First-principles data

PBE+U run on HfGeO4 [P-421m] finished: conduction-band effective mass = 0.43 m₀
SevenNet-0 (machine-learned potential) run on rhombohedral Al2 Ba1 O6 Sn1 [R32, rhombohedral] finished: softest optical mode frequency at q = 0 (negative if unstable) = -213.2 cm⁻¹
DFT (PBEsol) run on tetragonal Ga3 Pt1 Sm1 [I-4m2, tetragonal] (remark: not the ground state) finished: net magnetic moment μ = 1.15 μ_B/atom
PBE+U run on monoclinic Fe2 K2 O5 Rb4 [C2/m, monoclinic] finished: a-axis lattice constant = 6.992 Å, b lattice parameter = 12.03 Å, cell length c = 6.970 Å, conventional unit cell angle β = 90.20 degrees
r2SCAN+rVV10 run on hexagonal Re1 S2 Se2 W1 [P-6m2, hexagonal], (0001) biaxial strain, ε = +0.75% finished: volume = 19.1 Å3/atom
optB88-vdW run on tetragonal N5 Nb1 Ti4 [I4/mmm, tetragonal], same cell size and shape as Hf4NbN5 finished: calculated VBM–CBM gap = 0.00 eV
r2SCAN+D3(BJ)-ATM run on In2GeSiO7 [Cm] (remark: doubtful) finished: direction-averaged hole mass mh (harmonic mean) = 2.483 m₀
HSE06@PBE run on rhombohedral Cd1 Se2 Sn1 [R3m, rhombohedral] finished: calculated VBM–CBM gap = 1.07 eV
r2SCAN+rVV10 run on orthorhombic Cu8 Ni1 Pt3 [Pmmm, orthorhombic], uniaxial strain ε = -0.75% along [100] finished: electronic density of states near the Fermi level (within about 0.4 eV) = 0.547 states/eV per atom
DFT-LDA run on tetragonal B1 Ga1 P2 [P-4m2, tetragonal] finished: softest optical mode frequency at q = 0 (negative if unstable) = 162.0 cm⁻¹
DFT (PBE) run on orthorhombic Al1 La2 Pt1 Sn2 [Imm2, orthorhombic], (001) biaxial strain, ε = +1.6% finished: calculated VBM–CBM gap = 0.00 eV
DFT (PBE) run on monoclinic Nb2 O5 [P2/m, monoclinic] finished: formation energy = -2.69 eV/atom [lab value: formation enthalpy -454 kcal/mol (high-temperature form, 298 K)]
PBE+D3(BJ) run on TiPTe3 [R-3] finished: net magnetic moment μ = 0.19 μ_B/atom
WC run on TiWCN [R3m] finished: formation energy = -0.93 eV/atom
DFT-LDA run on wurtzite AlAs [P6_3mc, hexagonal] (remark: without LO-TO splitting) finished: highest Γ-point phonon frequency = 363 cm⁻¹ [lab value: AlAs (zinc blende, F-43m): highest zone-centre phonon 363 cm⁻¹ (Raman)]
rSCAN run on Mo2 S1 Se2 Te1, sheet finished: calculated VBM–CBM gap = 1.50 eV
HSE06@PBE run on orthorhombic Li2 Nb1 O6 Ta1 [Amm2, orthorhombic], (100) biaxial strain, ε = +1.5% finished: calculated direct gap Eg,dir = 5.440 eV
MACE-MPA-0 (machine-learned potential) run on rhombohedral ordered Ga1.5Al0.5O3 [R3, rhombohedral], (0001) biaxial strain, ε = -1.5% finished: ΔE vs. the undeformed cell = 6.468 meV per atom, half-trace of the in-plane stress tensor (compression negative) = -7.311 GPa
RPBE run on trigonal Cu1 S2 Sc1 [P3m1, trigonal] finished: calculated VBM–CBM gap = 0.99 eV [lab value: band gap 2.05 eV (powder, diffuse reflection spectroscopy)]
PBE+D3(BJ) run on trigonal F1 P1 Ta1 [P3m1, trigonal], uniaxial strain ε = +2% along [1-100] finished: strain averaged over the two transverse directions = -0.609 %
PET-OMat-S (machine-learned potential) run on Ta3WMo3 [R3m] (remark: without LO-TO splitting) finished: highest Γ-point phonon frequency = 234 cm⁻¹
DFT-LDA run on hexagonal Mo1 S1 Se1 [P-6m2, hexagonal] finished: volume = 18.2 Å3/atom
PET-OMat-S (machine-learned potential) run on monoclinic Nb1 O8 Ti1 V2 [C2/m, monoclinic], (010) biaxial strain, ε = +0.5% finished: ΔE vs. the undeformed cell = 0.470 meV per atom, half-trace of the in-plane stress tensor (compression negative) = 1.380 GPa
DFT (PBEsol) run on rhombohedral Co3 Ga3 Mn1 Pb1 [R3, rhombohedral] (remark: doubtful) finished: electronic density of states near the Fermi level (within about 0.2 eV) = 0.399 states/eV per atom, spin polarization near the Fermi level = -18.42 %